1. Pt2GeSi (Pmc2_1, No. 26): MACE-MPA-0 (machine-learned potential) shear modulus (Hill average) 53.78 GPa, Young's modulus (Hill average) 145.9 GPa
2. HfPd2 (I4/mmm, No. 139), +2.4% (001) biaxial strain: PET-OMAD-S (machine-learned potential) (remark: without LO-TO splitting) highest zone-center phonon frequency 191 cm⁻¹
3. Fe3Ni5 (Pmm2, No. 25): PW91 net magnetic moment 1.37 μB per atom
4. ZrTiN2 (P4/mmm), at 3 GPa: PET-OMAD-S (machine-learned potential) lowest optical phonon at the zone centre (negative if imaginary) 229.5 cm⁻¹
5. ScBi2AlO6 (R3, No. 146): GGA-PBE mean electron effective mass 0.56 electron masses
6. gallium monotelluride, isolated sheet, in the unit cell of GaSe: GGA-PBEsol mean distance to the nearest neighbour 2.496 Å, height between the outermost atoms 5.248 Å, mean distance from the Te site to its 3 nearest neighbours 2.585 Å
7. SnSTe (P3m1, No. 156): r²SCAN+D3(BJ) volume 27.3 Å³ per atom
8. alpha-quartz germanium oxide: GGA-PBE static dielectric constant 6.3 [expt.: GeO2 (P42/mnm): static permittivity 14.5 (single crystal, in the basal plane, infrared reflectance)]